DFT results

Formula  Symmetry  System  experiment  Theory  Remark  Result
B19 VPt  -  -  -  r2SCAN  -  enthalpy of formation -0.6 eV per atom
GaS  R-3m  -0.5% uniaxial strain along [0001]  GaS (3-layer polytype, R-3m): band gap 2.55 eV (film, room-temperature photoluminescence)  HSE06+D3(BJ)  -  calculated direct band gap 2.584 eV
ordered Sc₀.₅In₀.₂₅Al₀.₂₅N  R-3m  +0.75% biaxial strain in the (0001) plane  -  r2SCAN+rVV10  -  calculated band gap Eg 1.8 eV
BaCa  Cmmm  on the lattice of BaSr  -  PBEsol  without LO-TO splitting  highest phonon wavenumber at q = 0 (without LO–TO splitting) 99 cm⁻¹
Mg6Ga3Si2Ge  C2  -  -  PBEsol  -  mean atomic volume 19 Å³ per atom
CaCo2SiGe  I4mm  -  -  HISS  -  mean density of states in a window of roughly ±0.2 eV centred on EF 0.195 states/eV per atom
Ca1 Sr2 Te3  P-3m1  -  -  GW (G0W0@PBE)  -  calculated direct band gap 3.772 eV
Hf1 Hg1 Pd1  P4/nmm  -  -  PBEsol  -  enthalpy of formation -0.4 eV per atom
ordered Mg₀.₂₅Hg₀.₇₅Se₀.₂₅Te₀.₇₅  R3m  +1.6% biaxial strain in the (0001) plane  -  LDA  -  lowest q = 0 optical phonon frequency ν_opt (minus sign if imaginary) 15.24 cm⁻¹
Mg2Au2AlGa  P-4m2  -  -  r2SCAN  -  calculated band gap Eg 0.0 eV
Cu2 Hg1 S1 Se3 Si1  Cm  -  -  HSE06  -  average electron effective mass 0.14 m0
NiAs-type BaO  P63/mmc  -2% biaxial strain in the (10-10) plane  unstrained BaO (Fm-3m): highest zone-centre phonon 146 cm⁻¹ (infrared TO mode)  rigid-ion Morse (force field)  without LO-TO splitting  highest phonon wavenumber at q = 0 (without LO–TO splitting) 481 cm⁻¹
TiNi  Pnma  on the lattice of TiIr  -  PBEsol  doubtful  electron-phonon coupling constant λ 0.393; mean free path le of conduction electrons at 300 K 2.307 nm
ordered TiMoSe₂.₅Te₁.₅  P3m1  +1% biaxial strain in the (0001) plane  -  rVV10  without LO-TO splitting  highest phonon wavenumber at q = 0 (without LO–TO splitting) 305 cm⁻¹
ordered Mg₀.₅Zn₀.₅In₂O₄  R3m  -  -  r2SCAN  -  mean atomic volume 13 Å³ per atom
ordered Cd₀.₂Zn₀.₈S  R3m  -  -  Stillinger-Weber (force field)  -  compression modulus 80 GPa